First-principles data

crystal	symmetry	system	theory	volume [Å³/atom]	lab value
Y₂Zr₇P₁₀	C2/m, No. 12	-	r2SCAN	20.3	-
Ti2W7N10	I4/mmm	-	r2SCAN	11.0	-
Al₁₆Hf₇GeO₄₀	Pmm2, No. 25	-	r2SCAN0	10.8	-
ScRu₄Ga₄	I4mm, No. 107	-	r2SCAN	14.3	-
PaFe4B	P6/mmm	-	r2SCAN	13.0	-
Sr₂GeO₄	Fd-3m, No. 227	-	r2SCAN	14.9	-
NdSI	P4/nmm, No. 129	-	r2SCAN+rVV10	29.4	-
antifluorite K₂O	-	-	r2SCAN	21.5	volume 22.22 Å³/atom (diffraction)
GaVO₄	P4₂/mmc, No. 131	-	r2SCAN	11.2	-
Sr₃TaF₁₁	Cmce, No. 64	-	r2SCAN+rVV10	13.9	-
NaLa12Sn2VO24	R-3	-	r2SCAN	16.8	-
PON	I212121	-	r2SCAN+rVV10	12.2	-
CaLaAgHgO₄	P2/c, No. 13	-	r2SCAN	18.3	-
Cu14Hg3Si7Se24	P1	-	r2SCANh	21.7	-
CrSi2-type WAl₂	P6₂22, No. 180	no spin	r2SCAN	15.2	-
Hg₈Cd₇PdO₁₆	C2/m, No. 12	-	HSE06	16.0	-
CsRbBa₂Zr₂Nb₂O₁₂	P-4m2, No. 115	-	r2SCAN	14.2	-
RhTe	P6₃/mmc, No. 194	no spin	r2SCAN+rVV10	19.7	RhTe (P63/mmc): volume 19.51 Å³/atom (diffraction)
Zr₂N	Fd-3m, No. 227	-	r2SCAN	16.3	-
CsNa₂Ba₂H₅I₂	I4/mmm, No. 139	-	r2SCAN	24.7	-
Cs₂SiTe₃	C2/m, No. 12	-	r2SCAN	46.1	-
CsTh2As2P	P-3m1	-	r2SCAN+rVV10	31.9	-
AlTi₁₄NbO₃₂	I-4m2, No. 119	no spin	r2SCAN+U	11.5	-
GeAs	C2/m, No. 12	-	r2SCAN	26.5	-
SrLa₃Sc₂Mg₂Ge₄H₃	P4/nmm, No. 129	-	r2SCAN	20.9	-
Na₂Lu₄Si₉ON₁₆	Cm, No. 8	-	r2SCAN	11.8	-
Ag₂BiCuAl₄O₁₂	P-1, No. 2	-	r2SCAN	9.8	-
chalcopyrite-type LiPN₂	-	-	r2SCAN+rVV10	9.2	volume 9.31 Å³/atom (diffraction)
Ti₇C₆	R-3m, No. 166	-	r2SCAN	10.9	-
Sr₂ZnTaO₅F	Pc, No. 7	-	r2SCAN+rVV10	12.9	-
Pb₃₁PtSe₃₂	P4/mmm, No. 123	-	HSEsol	28.1	-
Sr₂Ca₃V₃O₁₃	P-6, No. 174	-	r2SCAN+U	14.4	-